First-principles data

At the r2SCAN meta-GGA level, La2Pt4In3 [C2/m, #12] shows a modulus of elasticity in shear of 26 GPa and a Young's modulus of 73 GPa.

According to r2SCAN+rVV10, the (01-12) surface of hexagonal Sb2Te [P-3m1] has a surface energy γ of 0.46 J/m^2.

At the r2SCAN meta-GGA level, Ca2Cu3 [Cmce, #64] shows a density of 4.54 g cm⁻³, an energy above the lowest-energy combination of other phases of 10 meV atom⁻¹, a cohesive energy (E_coh) of 3.27 eV/atom and a density of states at the Fermi level of 0.48 per eV per atom.

At the r2SCANh level, Ca24ZrTi3O32 [Pm-3m] shows a calculated bandgap of 5.01 eV.

At the r2SCAN meta-GGA level, the (101) surface plane of Ga24TiSi5O48 [P2/m, #10] shows a surface energy γ of 0.94 J/m^2.

At the r2SCANh level, TlPrTe2 [R-3m, #166] (remark: 4f levels left out) shows a calculated smallest direct band-gap energy Eg,dir of 2.05 eV and a calculated band gap including spin-orbit coupling of 1.19 eV.

At the the study of adsorption in HSE06 (starting from r2SCAN's structures) level, the (001) surface plane of Ag2BeSnTe4 [I-42m, #121] shows a HSE06 adsorption energy of CO of -0.19 eV.

According to r2SCAN meta-GGA, NdCrO3 [Pnma] (remark: 4f moments left out) has a net magnetization of 0.00 μB/atom.

At the r2SCAN meta-GGA level, TiSn2O6 [P-421m, #113] shows a net magnetization of 0.00 μB/atom.

At the r2SCAN meta-GGA level, the (311) surface of Ti2C [Fd-3m] shows a surface energy γ of 2.63 J/m^2.

At the r2SCAN meta-GGA level, KAsO3 [P-1, #2] shows a B0 of 23 GPa.

According to r2SCAN meta-GGA, NaCu2Ga3 [Cmcm, #63] has a net magnetization of 0.00 μB/atom.

At the r2SCAN meta-GGA level, RuIrO4 [Cmmm] (species: O2) shows an O2 release energy of 2.89 eV per molecule and a first-stage gravimetric O2 release capacity of 4.5 %.

At the r2SCAN meta-GGA level, CdCrO4 [I41/a, #88] (remark: no self-trapped carrier was found) shows an electron self-trapping energy of 0.00 eV.

At the HSE06 hybrid DFT level, Sr2Ac2O5 [Cmce] shows a V/N of 17.0 Å³ per atom.

According to r2SCAN+U, ZnMnSi2O6 [C2/c, #15] has a density of 3.92 g cm⁻³ and an energy above the lowest-energy combination of other phases of 11 meV atom⁻¹.

According to r2SCAN+rVV10, CoHF3 [P21/c, #14] has an E_f of -1.99 eV/atom.

According to r2SCAN meta-GGA, TiMnGe2 [Pbam, #55] has a V/N of 14.8 Å³ per atom.

According to PET-OMat, by classical dynamics at 300 K, Fe3Ir5 [Cmmm, #65] (temperature: 1600) has a linear thermal expansion coefficient at 300 K from molecular dynamics with a universal interatomic potential of 15.2 ×10⁻⁶ K⁻¹.

At the r2SCAN meta-GGA level, SrCuScS3 [Cmcm, #63] shows a V/N of 20.1 Å³ per atom.

According to r2SCAN meta-GGA, the (010) surface plane of Cr5Si [Cmmm, #65] has a surface energy γ of 1.91 J/m^2.

According to derived from HSE06, and from the study of a defect (r2SCAN, against HSE06's band edges, with one trapped carrier's self-interaction removed), Mg on Sc's site in orthorhombic LaScO3 [Pnma] has a ΔE between dopant acceptor level EA and nearest band edge of 0.66 eV.

At the r2SCAN meta-GGA level, Mn5Ni8Sn3 [R-3m, #166] shows a V/N of 13.4 Å³ per atom.

According to r2SCAN meta-GGA, the (010) surface plane of Ni5B3 [Cmcm, #63] (treated as non-magnetic) has a workfunction of 5.06 eV.

At the HSE06 hybrid DFT level, GaRuO4 [I41md, #109] shows a calculated bandgap of 1.48 eV.

At the r2SCAN meta-GGA level, NaSbO2 [Pbca, #61] shows a V/N of 18.4 Å³ per atom.

At the HSE06 hybrid DFT level, AgCd2AlS4 [Pmn21] shows a V/N of 23.5 Å³ per atom.

At the r2SCAN meta-GGA level, LiPd2Sn [Fm-3m, #225] shows a V/N of 15.6 Å³ per atom. Experiment gives it a volume of 15.36 Å³/atom (diffraction).

At the r2SCAN meta-GGA level, La2ZnO4 [Pnma, #62] shows a m*_DOS,e of 0.62 m₀, a hole density-of-states effective mass of 4.84 m₀, a closest approach in energy of the next band to the lowest conduction band in the vicinity of the CBM of 0.66 eV, an effective electron mass mn* in the direction of lowest mass of 0.58 m₀, an effective electron mass mn* in the direction of largest mass of 0.66 m₀ and a magnitude of the exchange splitting of the conduction band edge of 0.00 eV.

According to r2SCAN meta-GGA, Sr3Ge2B6O16 [P-1, #2] has an E_f of -2.68 eV/atom.

At the HSEsol level, BeZnSn2As4 [I-4, #82] shows an E_f of -0.25 eV/atom.

According to RPA, on RPBE's structures, the (0001) surface plane of D024 TiPd3 has an E_ads(H) from the RPA of -0.59 eV, a CO adsorption energy E_ads calculated within the random-phase approximation (RPA) of -1.03 eV and an adsorption energy difference (H minus CO) in the random phase approximation of 0.44 eV.